CdPbS2 [R-3m]
functional: revPBE
mean atomic volume: 24.5 A^3/atom

Si5Sn [P21/m], (001) plane strained biaxially by +2%, remaining dimensions unchanged
functional: LDA
remark: doubtful: the gap is so narrow that the bands may be inverted
hole eff. mass (directional harmonic avg.): 0.231 m_0

Co7Fe8Pt [P4/mmm]
functional: EAM (force field)
lowest ω_opt(Γ) (< 0 if imaginary): 50.45 cm^-1

GeHf2O8Si [I-4], (110) plane strained biaxially by +2.4%, remaining dimensions unchanged
functional: PBEsol
remark: doubtful
hole eff. mass (directional harmonic avg.): 1.465 m_0
strain-induced change in total energy: 17.41 meV/atom

Nb3P [I-42m], under 20 GPa pressure
functional: PBEsol
relative change in volume ΔV/V_0: -7.905 %

Ag2K2SeTe [P4mm], (001) plane strained biaxially by +1%
functional: PET-OMat-S (machine-learned potential)
mean atomic volume: 29.4 A^3/atom

Ni3Ta [I4/mmm], using the TaPd3 cell parameters
functional: PBEsol
product of resistivity and electron mean free path, averaged over directions: 15.32 10⁻¹⁶ Ω m²
product of resistivity and electron mean free path in the ab plane: 14.00 10⁻¹⁶ Ω m²
ρ × λ parallel to the c axis: 18.85 10⁻¹⁶ Ω m²

GeNi4Si3 [Pm]
functional: LAK
electronic DOS in a window of about ±0.2 eV centered on the Fermi energy: 0.240 states/eV per atom

cubic perovskite lead metastannate
functional: HSE06
calculated band gap: 3.16 eV
experiment: PbSnO3 (Fd-3m): band gap 2.8 eV (powder, UV-vis diffuse reflectance)

Ge3N8Sn3 [P-6], (0001) plane strained biaxially by -3%, remaining dimensions unchanged
functional: PBEsol
average distance from each atom to its closest neighbor: 1.879 Å
minimum first-shell distance around N: 1.815 Å
longest N bond length in the first coordination shell: 2.118 Å

aluminium nitride (AlN) [P63/mmc], initial structure: NiAs type
functional: RPBE
mean atomic volume: 8.7 A^3/atom
experiment: AlN (P63mc): volume 10.43 Å³/atom (diffraction)

GeSiW [I4mm], shear strain of +3.38% between the [100] and [001] directions
functional: PBE
electronic DOS in a window of about ±0.2 eV centered on the Fermi energy: 0.187 states/eV per atom
average v_F: 4.764 10⁵ m/s
strain-induced change in total energy: 8.832 meV/atom
shear stress σ_s: 5.695 GPa

tantalum(V) oxide (Ta2O5) [P21/m]
functional: PBE+D3(BJ)
ρ_calc: 8.316 g/cm3
average distance from each atom to its closest neighbor: 1.859 Å
a-axis lattice constant: 6.703 Å
cell length b: 3.814 Å
mean radius of the first coordination shell around the tantalum site: 1.886 Å
experiment: Ta2O5 (phase not stated): density 8.02 g/cm³

MoSi2C3 [P3m1]
functional: r2SCAN
remark: doubtful: the average over energy may be far from the value at the Fermi level itself, and can even change the other way
electronic DOS in a window of about ±0.4 eV centered on the Fermi energy: 0.316 states/eV per atom

CNdRh3 [Pm-3m]
functional: SevenNet-l3i5 (machine-learned potential)
lowest ω_opt(Γ) (< 0 if imaginary): 74.56 cm^-1

GeSiSn2 [P3m1]
functional: PBE
a-axis lattice constant: 4.327 Å
unit-cell edge length c: 7.124 Å
ρ_calc: 4.860 g/cm3
average distance from each atom to its closest neighbor: 2.648 Å
minimum first-shell distance around Sn: 2.641 Å
longest Sn bond length in the first coordination shell: 2.692 Å

Ga2N5Sc2Y [Imm2]
functional: r2SCAN
hole eff. mass (directional harmonic avg.): 0.440 m_0

spinel CdS4Y2 [Fd-3m], (001) plane strained biaxially by -3%
functional: GLLB-SC
calculated band gap: 2.43 eV

InLi2Pb [P4/mmm], P4/mmm ordered phase, 67% dissimilar pairs
functional: PBE
a-axis lattice constant: 5.002 Å
unit-cell edge length c: 3.410 Å
ρ_calc: 6.537 g/cm3
average distance from each atom to its closest neighbor: 3.027 Å

Ge5SiSn4 [Imm2], (001) plane strained biaxially by -1.5%
functional: GFN1-xTB (tight binding)
mean atomic volume: 26.9 A^3/atom

CrOI, sheet
functional: PBE
remark: not the ground state
largest atomic spin magnetic moment: 2.919 Bohr magnetons

SiGe [P21/m], -1.2% biaxial strain in the (001) plane
functional: PBE
electron band mass: 0.27 m_0

4H-SiC [P63mc], +0.8% biaxial strain in the (0001) plane
functional: GW (G₀W₀@PBE)
calculated lowest direct band-gap energy E_dir: 4.285 eV
experiment: unstrained SiC (3C, F-43m): smallest direct gap 6.0 eV (298 K)

GeSiO4 [P21/c], +1% uniaxial strain along [001]
functional: rigid-ion Morse (force field)
mean atomic volume: 8.9 A^3/atom